[HSE06 hybrid DFT] Sr2AuGa3 (P-6m2) (remark: doubtful: it includes the strain energy of another functional's geometry): enthalpy of formation = -0.56 eV per atom
[DFT (PBEsol)] RbK2OCl (P4/mbm, no. 127): volume = 27.5 Å³/atom
[rVV10] Be4Te3O (P-43m, no. 215): enthalpy of formation = -0.57 eV per atom
[PET-OMat-S (machine-learned potential)] Sr8RuIr3 (Pm-3m, no. 221): VRH shear modulus G = 14.66 GPa, aggregate Young's modulus Y (VRH) = 38.63 GPa, highest Gamma-point phonon wavenumber of the calculated cell = 152.1 cm^-1, isotropic Poisson ratio (VRH) = 0.318, longitudinal acoustic velocity (polycrystalline average) = 3.037 km s⁻¹, polycrystalline shear wave velocity = 1.570 km s⁻¹
[SCAN] HfZrO4 (Pc), -1% biaxial strain in the (001) plane: computed band gap = 4.52 eV
[revTPSS] Na2Li2SnO4 (C2/m): computed band gap = 2.46 eV
[DFT (PBEsol)] Au3VSe4 (P-43m): computed band gap = 0.50 eV
[HISS+SOC] SrIrAl4Si2 (P4/mmm, no. 123), at the lattice parameters of CaIrAl4Si2: density of states within about 0.2 eV of the Fermi energy = 0.154 states/eV per atom
[SevenNet-0 (machine-learned potential)] In3NAs2 (P3m1): volume = 24.6 Å³/atom
[MACE-MPA-0 (machine-learned potential)] NiSi2 (Fm-3m, no. 225), (001) plane strained biaxially by +2%, remaining dimensions unchanged (remark: without LO-TO splitting): highest phonon wavenumber at q = 0 (without LO–TO splitting) = 260 cm^-1
[PET-MAD-S 1.6 (machine-learned potential)] Mg2Cd2SeTe3 (Amm2): wavenumber of the lowest-lying optical phonon at the Brillouin zone centre (negative if imaginary) = 29.82 cm^-1
[r2SCAN meta-GGA] ordered AlP0.25As0.5Sb0.25 (P-42m, no. 111), -1.2% axial strain in the [110] direction: ΔE vs. the undeformed cell = 1.221 meV/atom, uniaxial stress (tension positive) = -1.375 GPa
[DFT (PBEsol)] YSc2In3Se6 (C2/m, no. 12): volume = 25.2 Å³/atom
[r²SCAN+rVV10] BaSb2Te4 (R-3m): ρ = 5.952 g/cm^3, mean nearest-neighbour distance = 3.140 angstrom, unit cell dimension a = 4.444 angstrom, unit-cell edge length c = 43.62 angstrom, avg. NN distance at the Sb site (6 neighbors) = 3.124 angstrom
[PET-MAD-S 1.6 (machine-learned potential)] CaMgZnAl (F-43m, no. 216), at p = 4.5 GPa (remark: without LO-TO splitting): highest phonon wavenumber at q = 0 (without LO–TO splitting) = 283 cm^-1
[r2SCAN meta-GGA] InAl2NP2 (P3m1, no. 156), at p = 4 GPa: volume strain εV = -3.610 %
[GAM] Sn4Se3Te (R-3m): volume = 31.9 Å³/atom
[SOGGA11] ordered Cd0.75Hg0.25S0.25Te0.75 (P3m1, no. 156), -0.5% axial strain in the [11-20] direction: wavenumber of the lowest-lying optical phonon at the Brillouin zone centre (negative if imaginary) = 22.41 cm^-1
[r2SCAN meta-GGA] LiAg3In2Cl6 (C2): volume = 24.9 Å³/atom
[DFT (PBEsol)] Sb3AlP3As (Amm2, no. 38): density of states within about 0.4 eV of the Fermi energy = 0.316 states/eV per atom, highest Gamma-point phonon wavenumber of the calculated cell = 281.3 cm^-1
[DFT (PBEsol)] In2Al2PN3 (P3m1, no. 156): enthalpy of formation = -0.37 eV per atom
[MS-PBEl] Ca4MgTe4S (Immm, no. 71) (remark: doubtful: the cell and its end members may not have kept one structure): E_mix (ref. Ca4MgS5 and Ca4MgTe5, both Immm) = 31.43 meV/atom
[HSE06 hybrid DFT] In3GaN2Sb2 (Cm): enthalpy of formation = 0.14 eV per atom
[r2SCAN meta-GGA] antifluorite Li2Te: volume = 22.8 Å³/atom [experiment: volume 22.93 Å³/atom (diffraction)]